Simulation summary

| compound | space group | case | expt. | functional | remark | result |
|---|---|---|---|---|---|---|
| SnS3 | P21/m, monoclinic | - | - | r2SCAN+rVV10 | - | K0 28 GPa |
| S (sulfur) | P3121, trigonal | (10-10) facet | - | r2SCAN+D4 | - | ionization potential (IP) 5.83 eV |
| FeSi3 | Cmcm, orthorhombic | - | - | r2SCAN | - | atomic volume 13.2 Å³ per atom |
| SnGeO | P-1 | - | - | r2SCAN+rVV10 | - | net magnetization 0.00 μB per atom |
| SbSe2 | C2/m, monoclinic | spin polarisation off | - | r2SCAN+rVV10 | - | atomic volume 29.4 Å³ per atom |
| Ca4CoN4 | I4/m, tetragonal | - | - | r2SCAN | - | net magnetization 0.00 μB per atom |
| Na3CdOF3 | P4/mmm, tetragonal | - | - | HSE06 | - | calculated direct gap Eg^dir 4.24 eV; calculated band gap including spin-orbit coupling 2.13 eV |
| A15 V3Si | Pm-3n | - | - | r2SCAN | the magnetic order is undecided | net magnetization 0.19 μB per atom |
| YIn3O6 | Pmc21 | - | - | r2SCAN | - | E_f -2.29 eV atom⁻¹ |
| Al4WO8 | P21/c | - | - | HSE06 | - | calculated band gap 0.37 eV |
| NiCoTe3 | R-3m | - | - | r2SCAN+rVV10 | - | E_f -0.17 eV atom⁻¹ |
| Mg2Pd6Pt | P42/mnm, tetragonal | (1 0 0) facet | - | r2SCAN | - | surface energy 1.58 J m-2 |
| MgZn3Te4 | I-42m | - | - | HSE06 | - | net magnetization 0.00 μB per atom |
| K2TiSi3O9 | P63/m | - | - | HSE06 | - | calculated band gap 5.20 eV |
| Ni2P2O7 (nickel pyrophosphate) | Fdd2, orthorhombic | - | - | r2SCAN+U | not an altermagnet | maximum spin polarization of the current over all directions 0.00 %; maximum altermagnetic spin splitting 0.00 eV; mean altermagnetic band splitting 0.000 eV |
| BiGaO4 | I41md, tetragonal | - | - | r2SCAN | - | crystal density 8.02 g/cc; cohesive energy of the solid 4.10 eV atom⁻¹; Fermi-level density of states 0.011 per eV per atom |
| Zr2Ti2VMn5Ni2 | Cm, monoclinic | - | - | r2SCAN | - | E_f -0.22 eV atom⁻¹ |
| NiFeHfO5 | Pbca, orthorhombic | - | - | r2SCAN+U | - | E_f -2.24 eV atom⁻¹ |
| LaNi2Rh5B2 | Cmmm, orthorhombic | - | - | PBEsol | - | crystal density 10.25 g/cc; energy relative to competing phases 100 meV per atom; Fermi-level density of states 1.12 per eV per atom |
| NbRuS4 | C2/m | - | - | r2SCAN+rVV10 | - | crystal density 4.68 g/cc; energy relative to competing phases 114 meV per atom; cohesive energy of the solid 5.16 eV atom⁻¹; Fermi-level density of states 0.17 per eV per atom |
| Zn2FeScO5 | Pm, monoclinic | - | - | r2SCAN+U | - | net magnetization 0.00 μB per atom |
| FeSnSe3 | P-1, triclinic | - | - | r2SCAN+rVV10 | - | atomic volume 25.6 Å³ per atom |
| MgAuInSe2 | P21/m, monoclinic | - | - | r2SCAN+rVV10 | - | atomic volume 23.1 Å³ per atom |
| BiTeS4 | C2 | - | - | r2SCAN+rVV10 | - | crystal density 4.74 g/cc; energy relative to competing phases 56 meV per atom; cohesive energy of the solid 3.03 eV atom⁻¹ |
| BaCu3O4 | Cmmm | - | volume = 14.97 Å³/atom (diffraction) | r2SCAN | - | atomic volume 14.9 Å³ per atom |
| MgAl2Sb2Se4 | P-3m1 | - | - | vdW-DF3-opt2 | - | atomic volume 26.8 Å³ per atom |
| Zn4HfN4 | P1, triclinic | - | - | r2SCAN | - | crystal density 7.71 g/cc; energy relative to competing phases 85 meV per atom; cohesive energy of the solid 3.94 eV atom⁻¹ |
| Ta5N3 | Cmc21, orthorhombic | - | - | r2SCAN | - | net magnetization 0.00 μB per atom |
| FeIn2Si | P21, monoclinic | - | - | r2SCAN | - | atomic volume 19.1 Å³ per atom |
| MnPdSb6 | C2/m, monoclinic | - | - | r2SCAN+rVV10 | - | modulus of rigidity (G) 35 GPa; Young's modulus E 87 GPa |
| Co2Ni | Cmcm | - | - | r2SCAN | - | atomic volume 10.6 Å³ per atom |
| Ba4SiP4 | P-43n, cubic | - | - | LAK | - | net magnetization 0.00 μB per atom |